Crystal  Symmetry  System  Functional  Remark  Highest phonon wavenumber at q = 0 (without LO–TO splitting) [cm-1]  measured
InPtRh2  No. 123  -  GGA-PBEsol  without LO-TO splitting  223  -
GeNSc2Ti  No. 123  -  GGA-PBEsol  without LO-TO splitting  622  -
zinc-blende GaSb  F-43m  +6.75% shear strain between [110] and [001]  vdW-DF-C09  without LO-TO splitting  223  GaSb (F-43m): highest zone-centre phonon 226 cm⁻¹ (by Raman scattering, on a bulk sample)
S2SeTeZr2  No. 156  -  rev-vdW-DF2  without LO-TO splitting  315  -
La2STe  No. 194  -  GGA-PBEsol  without LO-TO splitting  279  -
Hf3O8W  No. 71  on the lattice of Ir3WO8  SevenNet-l3i5 (machine-learned potential)  without LO-TO splitting  900  -
Li5Pd  P-62m  on the lattice of Mg5Pd  r²SCAN  without LO-TO splitting  379  -
Hf3SSe2Te3  No. 156  -4.5% biaxial strain in the (0001) plane, other dimensions held  r2SCAN+D3(BJ)  without LO-TO splitting  314  -
AgSn2As3  Cc  -  PET-OMat-S (machine-learned potential)  without LO-TO splitting  211  -
Al3InP2Sb2  No. 8  +2% biaxial strain in the (001) plane  GGA-PBEsol  without LO-TO splitting  407  -
As4PdSr3  No. 71  +2.4% biaxial strain in the (001) plane, other dimensions held  r²SCAN  without LO-TO splitting  214  -
CuIn  P63/mmc  +3% uniaxial strain along [1-100]  r²SCAN  doubtful: the k-mesh, or the interpolation on it, may be too coarse; without LO-TO splitting  241  -